La₂Mg₃Ge₃ [No. 187], spin-restricted
functional: r²SCAN
atomic volume: 25.7 Å³/atom

PtAl₄Ge₅ [No. 65]
functional: r²SCAN
atomic volume: 20.9 Å³/atom

LuRu₃B₂ [No. 191]
functional: r²SCAN
atomic volume: 12.8 Å³/atom
expt.: volume = 12.88 Å³/atom (diffraction)

LaAlZrO5 [Pbam]
functional: r²SCAN
atomic volume: 12.9 Å³/atom

Sr₂LaGaS₅ [No. 62]
functional: r²SCAN
atomic volume: 25.0 Å³/atom

ZrSnGe [No. 71]
functional: r²SCAN
atomic volume: 22.6 Å³/atom

Ba₃Sn₃Bi₄ [No. 6]
functional: r²SCAN
atomic volume: 38.5 Å³/atom

LaFe₅P₃ [No. 99]
functional: r²SCAN
atomic volume: 14.2 Å³/atom

PaZrOs [No. 107]
functional: r²SCAN
atomic volume: 20.7 Å³/atom

Ba2Ag4O3 [Cmcm], no spin
functional: r²SCAN
atomic volume: 18.1 Å³/atom

Cu3TaO4 [P-1]
functional: r²SCAN
atomic volume: 13.0 Å³/atom

BaCoZnAs₂ [No. 119]
functional: GGA-PBEsol
atomic volume: 20.1 Å³/atom

YSi5 [I4/mmm]
functional: r²SCAN
atomic volume: 18.3 Å³/atom

YCr [Pm-3m], no spin
functional: r²SCAN
atomic volume: 20.0 Å³/atom

ScNiPt [Pnma]
functional: r²SCAN
atomic volume: 16.1 Å³/atom

Zn₃GeO₅ [No. 194]
functional: r²SCAN
atomic volume: 10.1 Å³/atom

TaVI₆ [No. 43]
functional: r²SCAN
atomic volume: 40.5 Å³/atom

Ti₂GaSi [No. 127], spin-restricted
functional: r²SCAN
atomic volume: 15.5 Å³/atom

Li₅Mn₃Fe₂N₅ [No. 31]
functional: LDA
atomic volume: 9.0 Å³/atom

Ag2Be2SnS5 [Pna21]
functional: r2SCAN+rVV10
atomic volume: 19.4 Å³/atom

PdOs2O6 [Immm]
functional: r²SCAN
atomic volume: 11.4 Å³/atom

WCu3As4 [P-3m1], no spin
functional: r2SCAN+rVV10
atomic volume: 16.3 Å³/atom

Ge₂TeS₆ [No. 5]
functional: r2SCAN+rVV10
atomic volume: 24.9 Å³/atom

NiIn₄C₂ [No. 147], spin-restricted
functional: r²SCAN
atomic volume: 19.6 Å³/atom